FeO2Zn (P-6m2, #187), on the lattice of MnZnO2 by DFT-LDA => N(E) within ~0.2 eV of EF 0.666 states/eV per atom, average electron speed at the Fermi level 1.951 10⁵ m/s, spin polarization near the Fermi level -93.02 %, largest local magnetic moment (spin contribution) 3.469 μ_B
CoCu6Pt (P-6m2, #187) by DFT-LDA => N(E) within ~0.2 eV of EF 0.848 states/eV per atom, spin polarization near the Fermi level -58.33 %, largest local magnetic moment (spin contribution) 1.334 μ_B
Zr4SiGe3 (Pmm2) by GGA-PBE => N(E) within ~0.2 eV of EF 0.349 states/eV per atom
As2Ru2Sr (I4/mmm, #139) by GGA-PBE => N(E) within ~0.2 eV of EF 0.363 states/eV per atom, polarization-averaged intraband plasma energy 3.259 eV, free-carrier plasma energy in the ab plane 3.227 eV, c-axis Drude plasma frequency 3.323 eV, mean ρ0 × λ over crystal directions 23.55 10⁻¹⁶ Ω m², in-plane ρλ product 24.42 10⁻¹⁶ Ω m²
FeB-type HfSi by GGA-PBE => N(E) within ~0.2 eV of EF 0.223 states/eV per atom
C3Ge2Pb (P3m1, #156), -2.25% uniaxial strain along [0001] by DFT-LDA => N(E) within ~0.2 eV of EF 0.123 states/eV per atom, strain energy Es 7.454 meV per atom, σ_uniaxial (tensile > 0) -8.161 GPa
IrCoNi2Si4 (Pm) by GGA-PBEsol => N(E) within ~0.2 eV of EF 0.360 states/eV per atom
NbO6RuSr2 (P4/mmm, #123) by DFT-LDA => N(E) within ~0.2 eV of EF 0.330 states/eV per atom, spin polarization near the Fermi level -13.50 %, largest local magnetic moment (spin contribution) 0.558 μ_B
CrHf2N4Ti (P2/m, #10), +1.5% biaxial strain in the (100) plane by r2SCAN+rVV10 => N(E) within ~0.2 eV of EF 0.425 states/eV per atom, spin polarization near the Fermi level 5.66 %, largest local magnetic moment (spin contribution) 2.408 μ_B
AlC2LiZr4 (P-6m2, #187) by GGA-PBE => N(E) within ~0.2 eV of EF 0.618 states/eV per atom
AuScSi (P-6m2, #187) by r2SCAN meta-GGA (remark: doubtful: the average over energy may be far from the value at the Fermi level itself, and can even change the other way) => N(E) within ~0.2 eV of EF 0.274 states/eV per atom
SSeV (P-6m2, #187), -1% biaxial strain in the (0001) plane by r2SCAN+rVV10 => N(E) within ~0.2 eV of EF 0.249 states/eV per atom, spin polarization near the Fermi level -20.41 %, largest local magnetic moment (spin contribution) 1.009 μ_B
HfN3TiZr (P3m1, #156), +3% biaxial strain in the (0001) plane by MS2 (remark: doubtful: the k-mesh, or the interpolation on it, may be too coarse) => N(E) within ~0.2 eV of EF 0.348 states/eV per atom
Al3Cu2Rh (Fmm2, #42) by r2SCAN meta-GGA => N(E) within ~0.2 eV of EF 0.265 states/eV per atom
BaFe2O6Pb (P4/mmm, #123) by GGA-PBE (remark: doubtful) => N(E) within ~0.2 eV of EF 0.227 states/eV per atom, spin polarization near the Fermi level -15.74 %
FeLaNi4 (P-6m2, #187) by GGA-PBEsol => N(E) within ~0.2 eV of EF 1.012 states/eV per atom, spin polarization near the Fermi level -58.82 %, largest local magnetic moment (spin contribution) 2.545 μ_B [experiment: FeLaNi4 (alloy, P6/mmm): ordered moment 2.11 μB (for Fe, 20 K, neutron powder diffraction)]
Al by GGA-PBEsol => N(E) within ~0.2 eV of EF 0.384 states/eV per atom, average electron speed at the Fermi level 14.91 10⁵ m/s, polycrystalline shear modulus in the Voigt-Reuss-Hill approximation 35.55 GPa, VRH-averaged elastic modulus E 93.33 GPa, C11 122.9 GPa, C12 63.16 GPa [experiment: shear modulus 26.1 GPa (293 K), Young's modulus 70 GPa (fcc), C11 108.2 GPa (fcc), C12 62 GPa (fcc, single crystal, 298 K)]
orthorhombic Ni3Ta by DFT-LDA => N(E) within ~0.2 eV of EF 0.608 states/eV per atom
Mn3Sn2Zr3 (P-6m2, #187), on the lattice of Ti3Mn3Sn2 by GGA-PBE => N(E) within ~0.2 eV of EF 1.069 states/eV per atom, spin polarization near the Fermi level -4.36 %, largest local magnetic moment (spin contribution) 2.325 μ_B
ErH2K (P-3m1, #164) by GGA-PBEsol => N(E) within ~0.2 eV of EF 1.677 states/eV per atom, average electron speed at the Fermi level 0.949 10⁵ m/s, spin polarization near the Fermi level -64.05 %, largest local magnetic moment (spin contribution) 2.462 μ_B
AlBi2HfTl (P-4m2, #115), -2.4% biaxial strain in the (100) plane by GGA-PBE => N(E) within ~0.2 eV of EF 0.725 states/eV per atom, strain energy Es 6.161 meV per atom, mean in-plane stress (negative in compression) -1.317 GPa
C3Si2 (R3m, #160) by rev-vdW-DF2 (remark: doubtful) => N(E) within ~0.2 eV of EF 0.147 states/eV per atom
hcp Ag (P6_3/mmc, #194) by GGA-PBEsol => N(E) within ~0.2 eV of EF 0.285 states/eV per atom
Ge2Pd3Pt2Sn3 (P3m1, #156), at 6 GPa by GGA-PBEsol => N(E) within ~0.2 eV of EF 0.444 states/eV per atom